{"formula": "rubidium(I) oxide", "sg": "R3̄m", "xc": "r²SCAN", "remark": "doubtful", "hole effective mass m_h* harmonically averaged over directions [m_e]": 4.821}
{"formula": "Al₄Cu₃NiTi₄", "sg": "Pm", "case": "(001) biaxial strain, ε = +0.75%", "xc": "PBE", "N(E) within ~0.4 eV of E_F [states/eV per atom]": 0.838, "spin polarization around the Fermi energy [%]": 3.36, "maximum local spin moment [μ_B]": 0.828, "E(ε) − E(0) [meV atom⁻¹]": 1.213, "mean in-plane normal stress in the tension-positive convention [GPa]": 1.905}
{"formula": "titanium monosulphide", "sg": "Pnma", "case": "fixed TiSe cell", "xc": "r²SCAN", "N(E) within ~0.4 eV of E_F [states/eV per atom]": 0.605}
{"formula": "KScPb2O6", "sg": "Amm2", "xc": "r2SCAN+rVV10", "remark": "doubtful: it includes the strain energy of another functional's geometry", "E_form [eV per atom]": -1.68}
{"formula": "Li₃O₁₂Te₄V", "sg": "P1", "xc": "PBE", "cell length a [Å]": 5.623, "b-axis lattice constant [Å]": 6.539, "unit-cell parameter c [Å]": 7.964, "volumetric mass density [g/cc]": 4.478, "average nearest-neighbor distance [Å]": 1.878}
{"formula": "Nb4CrC2N3", "sg": "P-6m2", "xc": "PBEsol", "N(E) within ~0.2 eV of E_F [states/eV per atom]": 0.376}
{"formula": "AlInN₄ScY", "sg": "Cm", "case": "under uniaxial strain of +2.4% in the [001] direction", "xc": "rSCAN", "electron band mass [m_e]": 0.46}
{"formula": "hexagonal moly disilicide", "xc": "PBE", "remark": "without LO-TO splitting", "highest-frequency Γ mode without LO–TO splitting [cm-1]": 406, "experiment": "MoSi2 (I4/mmm): highest zone-centre phonon = 440 cm⁻¹ (Raman scattering)"}
{"formula": "OZr₃", "sg": "R32", "case": "under uniaxial strain of -2% in the [112̄0] direction", "xc": "LDA", "average lateral strain [%]": 0.702}
{"formula": "LiNbO3-type ZnGeO3", "sg": "R3c", "case": "-2% biaxial strain in the (0001) plane", "xc": "PBEsol", "cell length a [Å]": 4.934, "unit-cell parameter c [Å]": 13.30, "volumetric mass density [g/cc]": 6.607, "average nearest-neighbor distance [Å]": 1.881, "d_min(O–first shell) [Å]": 1.863, "largest O–ligand distance in the first coordination shell [Å]": 1.952}
{"formula": "BaC2", "sg": "I4/mmm", "case": "on the lattice of SrC2", "xc": "rSCAN", "remark": "without LO-TO splitting", "highest-frequency Γ mode without LO–TO splitting [cm-1]": 1970}
{"formula": "Cu₂MoO₈V₃", "sg": "C2/m", "xc": "PBE+U", "maximum local spin moment [μ_B]": 1.860}